Calculated properties

Crystal & Symmetry & Case & Theory & Result & observed \\
\hline
monoclinic In$_{3}$Ga$_{2}$P$_{4}$Sb & Cm & - & DFT-r2SCAN & calculated smallest valence-to-conduction band gap at the same k-point 0.830 eV & - \\
triclinic CuC$_{2}$NH$_{2}$Br & P$\bar{1}$ & - & r2SCAN+D3(BJ) & calculated smallest valence-to-conduction band gap at the same k-point 1.296 eV & - \\
trigonal Sn$_{4}$TiS$_{4}$Se$_{6}$ & P3m1 & - & MGGAC & calculated smallest valence-to-conduction band gap at the same k-point 0.861 eV & - \\
trigonal KCdSbCl$_{6}$ & P312 & -3% biaxial (0001) strain at constant perpendicular cell length & optPBE-vdW & calculated smallest valence-to-conduction band gap at the same k-point 3.358 eV & - \\
Li2TeI6 & P-31m & - & rVV10 & calculated smallest valence-to-conduction band gap at the same k-point 1.539 eV & - \\
rhombohedral KRhSe$_{2}$ & R3m & under biaxial strain of -1.5% in the (0001) plane & HSE12 & calculated smallest valence-to-conduction band gap at the same k-point 2.405 eV; total energy per atom referenced to zero strain 4.738 meV per atom; average in-plane normal stress (+ tensile, − compressive) -2.251 GPa & - \\
RbK2ReO4 & I-4 & +1.6% biaxial strain in the (001) plane, other dimensions held & DFT-PBEsol & calculated smallest valence-to-conduction band gap at the same k-point 2.061 eV & - \\
MgZrF6 & Fm-3m & - & GW (G0W0@r2SCAN) & calculated smallest valence-to-conduction band gap at the same k-point 11.44 eV & - \\
tetragonal Sr$_{2}$ScTaO$_{6}$ & P4/mmm & - & ωB97X & calculated smallest valence-to-conduction band gap at the same k-point 9.611 eV & - \\
tetragonal LaLuNb$_{2}$O$_{8}$ & I$\bar{4}$ & lattice parameters set to LaScNb$_{2}$O$_{8}$ values & DFT-HSE06 & calculated smallest valence-to-conduction band gap at the same k-point 5.698 eV & - \\
rhombohedral In$_{2}$PbBr$_{6}$ & R3 & - & HSEsol & calculated smallest valence-to-conduction band gap at the same k-point 2.779 eV & - \\
trigonal Pb$_{2}$SnSTe$_{2}$ & P$\bar{3}$m1 & - & GW (G0W0@PBEsol) & calculated smallest valence-to-conduction band gap at the same k-point 0.623 eV & - \\
orthorhombic Ag$_{2}$TiS$_{3}$ & Cmc2$_{1}$ & - & DFT-HSE06 & calculated smallest valence-to-conduction band gap at the same k-point 1.391 eV & - \\
tetragonal Fr$_{5}$CuO$_{2}$Te & P4/mmm & - & DFT-r2SCAN & calculated smallest valence-to-conduction band gap at the same k-point 0.534 eV & - \\
chalcopyrite ZnGeP$_{2}$ & - & - & DFT-HSE06 & calculated smallest valence-to-conduction band gap at the same k-point 2.071 eV & smallest direct gap = 2.37 eV (chalcopyrite, 300 K, A transition, pseudodirect material) \\
BaSrAuAs & F-43m & - & DFT-r2SCAN & calculated smallest valence-to-conduction band gap at the same k-point 1.137 eV & - \\
rhombohedral CuScAl$_{4}$O$_{8}$ & R3m & - & DFT-HSE06 & calculated smallest valence-to-conduction band gap at the same k-point 2.907 eV & - \\
cubic TaRhSn & F$\bar{4}$3m & under biaxial strain of +1.5% in the (001) plane & GLLB-SC & calculated smallest valence-to-conduction band gap at the same k-point 1.755 eV & - \\
orthorhombic ScGaAlN$_{3}$ & Imm2 & at a pressure of 2.5 GPa & evGW@r2SCAN & calculated smallest valence-to-conduction band gap at the same k-point 4.040 eV & - \\
monoclinic BaTiO$_{3}$ & P2$_{1}$/m & - & MVS & calculated smallest valence-to-conduction band gap at the same k-point 4.606 eV & BaTiO3 (tetragonal, P4mm): smallest direct gap = 3.05 eV (single crystal, 298 K, from k^2 extrapolation, optical absorption edge) \\
Cd3HgS4 & P3m1 & - & RS-DDH & calculated smallest valence-to-conduction band gap at the same k-point 1.669 eV & - \\
tetragonal Mg$_{2}$PbSe$_{4}$ & I$\bar{4}$2m & - & MS-PBEl & calculated smallest valence-to-conduction band gap at the same k-point 1.338 eV & - \\
monoclinic SiP & C2/m & +3% strain applied along the [010] axis & HSE06+D3(BJ) & calculated smallest valence-to-conduction band gap at the same k-point 0.958 eV; total energy per atom referenced to zero strain 8.598 meV per atom; tension-positive uniaxial stress 4.720 GPa & unstrained SiP (Cmc21): band gap = 1.71 eV \\
tetragonal Zn$_{3}$SnSe$_{4}$ & I$\bar{4}$2m & - & DFT-HSE06 & calculated smallest valence-to-conduction band gap at the same k-point 2.153 eV & - \\